Simulation summary

Formula; Symmetry; System; Functional; Remark; Volume [Å³ per atom]; measured
TiNbMoRh; F-43m; -; DFT (PBE); -; 16; -
ruarsite (RuAsS); P21/c; -; DFT (PBEsol); -; 16; -
AlGaP2; P-4m2; +2% biaxial strain in the (001) plane; DFT (PBEsol); -; 21; -
LaAgPb2; P4/nmm; -; DFT-LDA; -; 26; -
A15 AuV3; Pm-3n; -; DFT (PBE); -; 14; AuV3 (Pm-3m): volume = 15.57 Å³/atom (diffraction)
CdZnO2; I41/amd; -; SevenNet-0 (machine-learned potential); -; 12; -
AlGaO3; R3m; -; DFT-LDA; doubtful: it relaxed to a cell whose proportions differ from the given one's by over 8%; 10; -
HfScN2; P4/nmm; 2 + 2 superlattice; DFT (PBEsol); -; 11; -
AlH3; R-3c; -; PET-OMAD-S (machine-learned potential); -; 8; AlH3 (Pnnm): volume = 9.52 Å³/atom (293 K, diffraction)
AuGeSc; P6_3mc; -; r2SCAN meta-GGA; -; 19; volume = 18.34 Å³/atom (diffraction)
GeSiC2; R3m; +0.8% biaxial strain in the (0001) plane; PET-MAD-S 1.6 (machine-learned potential); -; 12; -
AlGaSb2; R-3m; -; PBE+D3(BJ); -; 23; -
zinc-blende BeSe; F-43m; +1.5% uniaxial strain along [111]; GFN1-xTB (tight binding); -; 17; -
rock salt CaS; Fm-3m; -; DFT-LDA; -; 22; volume = 23.03 Å³/atom (diffraction)
bcc Ta; -; +1.5% biaxial strain in the (001) plane; PET-MAD-S 1.6 (machine-learned potential); -; 18; unstrained Ta (Im-3m): volume = 18.01 Å³/atom (diffraction)
cuprite Cu2O; -; at 15 GPa; DFT (PBEsol); -; 12; Cu2O (Pn-3m) at ambient pressure: volume = 12.97 Å³/atom (diffraction)
BaP2Pb2; P-3m1; -; PET-OMat-S+D3(BJ) (machine-learned potential); -; 30; -
NbSiTi; P3m1; -; DFT (PBEsol); -; 17; -
delta-H2Ti; Fm-3m; at 1.5 GPa; MACE-MPA-0 (machine-learned potential); -; 7; H2Ti (Fm-3m) at ambient pressure: volume = 7.25 Å³/atom (diffraction)
Cu3Au-type Pt3Sn; -; -; DFT (PBEsol); -; 16; volume = 16.00 Å³/atom (diffraction)
alpha-Zr; P6_3/mmc; +2.4% uniaxial strain along [11-20]; DFT (PBEsol); -; 23; unstrained Zr (P63/mmc): volume = 23.28 Å³/atom (diffraction)
CHfW; P3m1; -; DFT (PBEsol); -; 14; -
PdTe2; P-3m1; -; RPBE; -; 26; volume = 23.90 Å³/atom (113 K, diffraction)
Pd; Fm-3m; -; DFT-LDA; -; 14; volume = 14.75 Å³/atom (diffraction)